[DFT-LDA] Ta2NbN3 (tantalum niobium nitride) (Amm2, #38) (remark: doubtful: it includes the strain energy of another functional's geometry): formation energy = -1.6 eV/atom
[r2SCAN meta-GGA] Pd2AuBi4 (R-3m), (10-11) surface, 7.8 Å film: mean distance to the nearest neighbour = 2.834 Å, distance between the film's outermost nuclei = 6.426 Å, shortest distance between two atoms = 2.772 Å
[rVV10] Ga4 S1 Se3 (C2/m, #12): theoretical smallest direct gap = 0.544 eV
[PET-OMat-S (machine-learned potential)] wolframite-type indium tantalate, Y incorporated on the In sublattice (Y_In), 1 out of 4: substitution energy = -5.4 eV
[DFT (PBEsol)] CdHg2Zn2Te5 (cadmium mercury zinc telluride) (R3m, #160), (0 1 0) surface plane, 4.5 Å slab: electron affinity = 3.5 eV
[SevenNet-0 (machine-learned potential)] (11-20) intermetallic Ti3Co2Cu surface (P-3m1, #164), 8.4 Å slab: surface energy = 1.3 J/m2
[r2SCAN meta-GGA] Sc4P2SbAsO16 (Immm): hole mass (harmonic mean over directions) = 1.969 m_e, energy of mixing from Sc2PSbO8 and Sc2PAsO8 in the Cmmm structure = 3.743 meV/atom
[r2SCAN meta-GGA] YSc2N3 (yttrium scandium nitride) (P4/nmm, #129): formation energy = -2.1 eV/atom
[rev-vdW-DF2] nickel monoboride (NiB) (Pnma, #62) (remark: doubtful: it includes the strain energy of another functional's geometry): formation energy = -0.2 eV/atom; vs expt.: NiB (Cmcm): formation enthalpy -46 kJ/mol (quoted from thermochemical reference data)
[r2SCAN meta-GGA] (0 0 1) intermetallic AgCu3 surface (Imma, #74), 14.8 Å slab (remark: doubtful): density of states within about 0.2 eV of the Fermi level = 0.286 states/eV per atom
[r²SCAN+D3(BJ)-ATM] ZrSnS4 (zirconium tin sulfide) (C2/m, #12), neutral O interstitial (O_i), 36-atom cell, chemical potentials of the pure elements: formation energy = -0.9 eV
[HISS] Bi2 Ge1 Te1 Y4 (P2/m, #10), neutral Bi on the Ge site (Bi_Ge), 32-atom supercell: density of states within about 0.4 eV of the Fermi level = 0.132 states/eV per atom
[DFT (PBEsol)] silver iodide (AgI) (P63mc, #186), neutral I vacancy (V_I) (site 2 of 2), I-rich case, periodic cell with 32 atoms (remark: doubtful: it includes the strain energy of another functional's geometry): formation energy = 2.8 eV
[HSE06 hybrid DFT] intermetallic Ta5TiFe2 (P-4m2, #115): formation energy = 0.3 eV/atom
[DFT (PBEsol)] intermetallic NiFe, (110) film, thickness ≈ 10 Å, indexed as {110} in the underlying cubic cell, Mn substituted for the outermost Fe: mean distance to the nearest neighbour = 2.426 Å, height between the outermost atoms = 8.870 Å, distance from a replaced site to the nearest atom of the rest of the film = 2.488 Å
[DFT (PBEsol)] intermetallic Ru2PtAl3 (P4/mmm, #123): elastic constant C33 = 366.5 GPa, elastic constant C44 = 111.3 GPa, Poisson's ratio (Hill average) = 0.290, longitudinal speed of sound in a polycrystal = 6.005 km/s, transverse speed of sound in a polycrystal = 3.264 km/s, elastic Debye temperature = 455.8 K
[HSE06+D3] MgPbBr4 (magnesium lead bromide) (P2/m, #10): theoretical band gap = 3.8 eV
[DFT (PBEsol)] CdHgZn4S6 (cadmium mercury zinc sulfide) (P3m1, #156), neutral H interstitial (H_i), 36-atom supercell (remark: doubtful: the moment doesn't fit the electron count, so bands are partly filled on this k-mesh): theoretical widest gap near the Fermi level = 0.663 eV, theoretical gap between filled and empty levels = 0.000 eV
[r2SCAN meta-GGA] CsMnBiCl6 (cesium manganese bismuth chloride) (P312, #149), (11-20) surface plane, 13.7 Å slab: largest spin moment on one atom = 4.544 μB
[r2SCAN meta-GGA] Ti2CoCu3Al2 (Pm), Zn substituting for Al (5-fold site), 1 in 8 (remark: doubtful: the result may have an error that comes from the set-up or the analysis): mean distance from the doped site to its 5 nearest neighbours = 2.559 Å
[SevenNet-l3i5 (machine-learned potential)] Ti2NbMn3 (P4/mmm), neutral Mn-on-Ti antisite, 24-atom cell, from the pure elements: formation energy = 0.9 eV
[vdW-DF-cx] L12 ZrPt3 (Pm-3m): density of states within about 0.2 eV of the Fermi level = 0.181 states/eV per atom, mean Fermi velocity = 3.652 10⁵ m/s
[DFT-LDA] HfNi2Si2 (hafnium nickel silicide) (I4/mmm, #139), Pb incorporated on the Hf sublattice (Pb_Hf), 1 out of 5: density of states within about 0.4 eV of the Fermi level = 0.523 states/eV per atom
[vdW-DF3-opt2] Ti2V3C4 (titanium vanadium carbide) (C2/m, #12), W incorporated on the vanadium sublattice (W_V) (5-fold site), 1 out of 9: density of states within about 0.4 eV of the Fermi level = 0.426 states/eV per atom